DFT results

monoclinic FeSbO4 [No. 13]
functional: r2SCAN+U
theoretical smallest direct band-gap energy Eg,dir: 2.76 eV

zincblende GaAs
functional: r2SCAN+rVV10
magnetic moment: 0.00 μ_B/atom

monoclinic LiNiFe4O8 [No. 12]
functional: r2SCAN+U
maximum magnetic moment on an individual atom: 3.92 Bohr magnetons
μ_0M_s: 0.08 T
FM stabilisation energy against the most favourable competing order: -198 meV per magnetic atom

ThPt2 [Imma], no spin
functional: DFT-PBE
ΔEf: -1.09 eV/atom

cubic Ni2SiO4 [No. 227]
functional: r2SCAN+U
maximum magnetic moment on an individual atom: 1.70 Bohr magnetons
μ_0M_s: 0.00 T
FM stabilisation energy against the most favourable competing order: -2 meV per magnetic atom
lab value: Ni2SiO4 (Pnma): ordered moment = 2.08 μB (for Ni, 2 K, neutron powder diffraction)

orthorhombic LiCrTaO4 [No. 74]
functional: DFT-HSE06
theoretical band-gap energy: 1.83 eV

tetragonal CdFeF4 [No. 140]
functional: r2SCAN+U
D_calc: 5.47 g/cm³

orthorhombic Cs2S [No. 62]
functional: r2SCAN+rVV10
theoretical smallest direct band-gap energy Eg,dir: 2.85 eV